First-principles data

Compound & Space group & System & Theory & Remark & Result & measured \\
\hline
orthorhombic-I zirconia & Pbca, #61 & ε_biax = -1.6% in the (001) plane & evGW0@PBEsol & - & calculated minimum vertical band gap 5.710 eV & unstrained ZrO2 (monoclinic, P21/c): smallest direct gap = 5.3 eV (electron energy loss spectroscopy) \\
HfSnPtSe6 & R3 & - & HSE12 & - & calculated minimum vertical band gap 2.232 eV & - \\
Cu2Cr2O7 (copper(I) dichromate) & C2/m, #12 & - & HSE06 & - & calculated minimum vertical band gap 0.611 eV & - \\
CaAgBi & P6_3mc, #186 & - & r2SCAN & doubtful: the gap is so narrow that the bands may be crossed or inverted & calculated minimum vertical band gap 0.101 eV & - \\
Cs3MoO3H3 & R3, #146 & lattice fixed to that of Cs3MoO3F3 & HSE06 & - & calculated minimum vertical band gap 4.036 eV & - \\
Al2B6N5P3 & P3m1, #156 & ε_[1-100] = +1%, uniaxial & r2SCAN0 & - & calculated minimum vertical band gap 2.615 eV; median of the optical transition energies 9.342 eV & - \\
Mg4CdZnS6 & P2/m, #10 & at 4 GPa & TASK & - & calculated minimum vertical band gap 3.303 eV & - \\
Ga2Al2NP3 & Cm, #8 & ε_biax = +2% in the (100) plane & PBEsol & - & calculated minimum vertical band gap 0.450 eV & - \\
Sr2HgAsSb & Cmc2_1, #36 & ε_biax = +1% in the (001) plane & evGW0@r2SCAN & - & calculated minimum vertical band gap 0.318 eV & - \\
W2CrSe4Te2 & P3m1, #156 & at 8 GPa & HSE06 & - & calculated minimum vertical band gap 1.389 eV & - \\
Al4Te3Se3 & Cm & on the lattice of Al4Te3S3 & HSE06 & - & calculated minimum vertical band gap 2.951 eV & - \\
Ba4YSbO8 & Cmmm, #65 & - & WC & - & calculated minimum vertical band gap 3.338 eV & - \\